Computed values

Heusler AlNi₂Ti was studied in LDA, where its volume per atom equals 12.0 Å3/atom.
ordered Sn₀.₂₅Si₀.₇₅O₂ (No. 10) (uniaxial [001] strain of -1.5%) was studied in rigid-ion Morse (force field), where its volume per atom equals 9.1 Å3/atom.
Within GGA-PBE, ordered HgS₀.₅Te₀.₅ (No. 160) is found to have a volume per atom of 31.8 Å3/atom.
Within GGA-PBEsol, AlGaNAs (No. 25) (uniaxial [001] strain of -3%) is found to have a volume per atom of 15.9 Å3/atom.
GaNi₃ (No. 221) was studied in LAK, where its volume per atom equals 11.7 Å3/atom.
Within r²SCAN, TiRuO3 (R3c) (at 7.5 GPa) is found to have a volume per atom of 10.0 Å3/atom.
SrSnP (P-6m2) was studied in PET-OMat-S (machine-learned potential), where its volume per atom equals 28.7 Å3/atom.
Within rev-vdW-DF2, PbSnSTe (No. 31) is found to have a volume per atom of 29.4 Å3/atom.
Experimentally, ZrO2 (Fm-3m) has a volume of 11.34 Å³/atom (diffraction). Within GGA-PBEsol, fluorite zirconia is found to have a volume per atom of 10.8 Å3/atom.
zincblende Sn₀.₅Ge₀.₅ (P = 6 GPa) was studied in LDA, where its volume per atom equals 25.8 Å3/atom.
RuPbO₃ (No. 221) was studied in SevenNet-0 (machine-learned potential), where its volume per atom equals 12.8 Å3/atom.
When unstrained Ti2N (I41/amd) is measured, the volume is 12.58 Å³/atom (diffraction). δ′-Ti2N (I41/amd) (+1.5% biaxial strain in the (001) plane) was studied in GFN1-xTB (tight binding), where its volume per atom equals 12.3 Å3/atom.
Within LDA, TlInNP (R3m) (at 6 GPa) is found to have a volume per atom of 19.4 Å3/atom.
In₂Ni₃Cu (No. 187) was studied in MACE-MPA-0 (machine-learned potential), where its volume per atom equals 16.3 Å3/atom.
Within GGA-PBEsol, ordered GaAs₀.₆Sb₀.₄ (No. 160) ((112̄0)-plane biaxial strain: +1.2%) is found to have a volume per atom of 25.4 Å3/atom.
Within PET-OMat-S (machine-learned potential), CoFeTaSc (No. 99) is found to have a volume per atom of 14.9 Å3/atom.